Simulation summary

Si6GeC5 [No. 157] (-3% strain applied along the [11-20] axis) was studied in PET-MAD-S 1.6+D3(BJ) (machine-learned potential), where its volume equals 11.4 Å³ per atom.
Within DFT-PBE, In2PAs [P-4m2] is found to have a volume of 28.2 Å³ per atom.
Ag3Au3GaSb [No. 160] was studied in DFT-PBE, where its volume equals 19.0 Å³ per atom.
Within DFT-PBEsol, HgC2Se2 [No. 7] is found to have a volume of 26.1 Å³ per atom.
Bi2Mn2O3Se2 [I4/mmm] (+2% uniaxial strain along [100]) was studied in PET-OMat-S (machine-learned potential) (remark: not the ground state), where its volume equals 18.0 Å³ per atom.
Within DFT-PBEsol, Y2InN3 [No. 164] (at 15 GPa) is found to have a volume of 12.7 Å³ per atom.
Within DFT-PBE, ScAl2BAs4 [No. 156] is found to have a volume of 22.3 Å³ per atom.
SiO2 [No. 33] was studied in non-SCC DFTB (tight binding), where its volume equals 13.9 Å³ per atom. Experimentally, SiO2 (P3121) has a volume of 12.62 Å³/atom (diffraction).
ordered In0.5Ga0.5N [No. 156] was studied in PW91, where its volume equals 13.8 Å³ per atom.
Within DFT-PBEsol, B2 MgPd (+2% strain applied along the [001] axis) is found to have a volume of 15.5 Å³ per atom. Measurements on unstrained MgPd (Pm-3m) find a volume of 15.19 Å³/atom (diffraction).
Within DFT-r2SCAN, BaSnO2 [P4mm] is found to have a volume of 18.6 Å³ per atom.
Within DFT-PBE, ferroelectric LiTaO3 [No. 161] is found to have a volume of 10.8 Å³ per atom. Experimentally, it has a volume of 10.56 Å³/atom (diffraction).
Within DFT-PBEsol, B2 TiRu (at 5 GPa) is found to have a volume of 13.8 Å³ per atom. Measurements on TiRu (Pm-3m) at ambient pressure find a volume of 14.47 Å³/atom (diffraction).
Within rigid-ion Morse (force field), rutile TiO2 (+3% (100) biaxial strain) is found to have a volume of 10.8 Å³ per atom. In experiments on unstrained TiO2 (P42/mnm), the volume is 10.41 Å³/atom (diffraction).
BaSnHf2O6 [No. 123] (at 10 GPa) was studied in DFT-PBEsol, where its volume equals 13.3 Å³ per atom.
Within r²SCAN+rVV10, Y2HfGeO7 [No. 8] is found to have a volume of 12.2 Å³ per atom.
Within GFN1-xTB (tight binding), SnSi11 [No. 115] (+1% (001) biaxial strain) is found to have a volume of 22.9 Å³ per atom.
Within PET-MAD-S 1.6 (machine-learned potential), alpha-Si3N4 (-1% strain applied along the [0001] axis) is found to have a volume of 10.4 Å³ per atom. In the lab, unstrained Si3N4 (P31c) shows a volume of 10.49 Å³/atom (diffraction).
Within MACE-MPA-0 (machine-learned potential), hexagonal close-packed Ru (at 4 GPa) is found to have a volume of 13.7 Å³ per atom. Experimentally, Ru (P63/mmc) at ambient pressure has a volume of 13.55 Å³/atom (diffraction).
Ba2HfTe4 [No. 139] (+1.6% (001) biaxial strain) was studied in DFT-PBEsol, where its volume equals 38.0 Å³ per atom.
B2NP [No. 160] (+3% (0001) biaxial strain) was studied in GFN1-xTB (tight binding), where its volume equals 9.4 Å³ per atom.
Within MACE-MPA-0+D3(BJ) (machine-learned potential), In4Te2SeS [No. 156] is found to have a volume of 32.0 Å³ per atom.
SrPb3 [No. 221] (-2% (001) biaxial strain) was studied in DFT-PBEsol, where its volume equals 29.5 Å³ per atom. Experiment gives unstrained SrPb3 (P4/mmm) a volume of 30.84 Å³/atom (diffraction).
ordered MgSe0.75Te0.25 [No. 156] was studied in SevenNet-0+D3(BJ) (machine-learned potential), where its volume equals 27.5 Å³ per atom.